DFT (PBEsol) run on Cd3IrAu2 (P4/mmm) (remark: doubtful: it relaxed to a cell whose proportions differ from the given one's by over 8%) finished: bulk modulus = 137 GPa
r2SCAN meta-GGA run on Cs2GeHgSe4 (I-42m, tetragonal) finished: static k value = 9.6
DD-r2SCANH run on BaPbTi3O8 (Cm) finished: computed band gap = 4.31 eV
rigid-ion Morse (force field) run on ZrSiO4 (P63mc) finished: volume per atom = 24.4 A^3/atom [measured: ZrSiO4 (I41/amd): volume = 10.91 Å³/atom (diffraction)]
DFT (PBEsol) run on As2Ga5P2Sb (R3m, rhombohedral), on the lattice of In5P2As2Sb (remark: without LO-TO splitting) finished: top zone-centre optical mode = 276 cm^-1
HSE06 hybrid DFT run on AlInS2 (C2/c, monoclinic), on the lattice of InAlSe2 finished: computed direct gap E_g,dir = 1.481 eV
PET-OMat-S (machine-learned potential) run on Al4As4SZn (R3m, rhombohedral) finished: volume per atom = 23.0 A^3/atom
r2SCAN-L run on As3In5N2 (I-4m2, tetragonal) finished: volume per atom = 22.7 A^3/atom
PET-OMat-S (machine-learned potential) run on TiTaWMo (Cmm2) finished: Hill shear modulus = 49.54 GPa, Young's modulus (Voigt–Reuss–Hill average) = 137.3 GPa, Voigt-Reuss-Hill Poisson ratio ν_VRH = 0.386, longitudinal wave speed c_L in a polycrystal = 4.572 km s⁻¹, polycrystalline shear wave velocity = 1.971 km s⁻¹, Debye temperature derived from elastic moduli = 260.1 K
DFT (PBEsol) run on Sb3GaAlN5 (R3m) (remark: without LO-TO splitting) finished: top zone-centre optical mode = 687 cm^-1
r2SCAN meta-GGA run on BeCN2 (I-4m2, tetragonal) finished: volume per atom = 9.5 A^3/atom
HSE06 hybrid DFT run on KO2Rb (C2/c, monoclinic), +1.5% uniaxial strain along [001] finished: volume per atom = 20.9 A^3/atom